RPBE run on Zr3Co3Ge2Si in P-6, No. 174 (remark: doubtful) finished: volume per atom = 15.7 Å3/atom
PBEsol+U run on Ge2STe in P4/mmm, No. 123 finished: volume per atom = 22.8 Å3/atom
PBEsol run on LiMg2 in P63/mmc, No. 194 finished: volume per atom = 21.4 Å3/atom
SevenNet-l3i5 (machine-learned potential) run on RbO in Immm, No. 71 finished: volume per atom = 23.4 Å3/atom
SevenNet-l3i5+D3(BJ) (machine-learned potential) run on Se5Te in C2, No. 5 finished: volume per atom = 26.4 Å3/atom
MEAM (force field) run on Bh CoPt in P-6m2 finished: volume per atom = 13.6 Å3/atom [experiment: CoPt (P4/mmm): volume 13.34 Å³/atom (diffraction)]
PBEsol run on AlBN2 in P3m1, No. 156, biaxial ε_∥ = +3%, (0001) plane finished: volume per atom = 8.6 Å3/atom
PBEsol run on Ba2ZrNbO6 in P4/mmm finished: volume per atom = 14.1 Å3/atom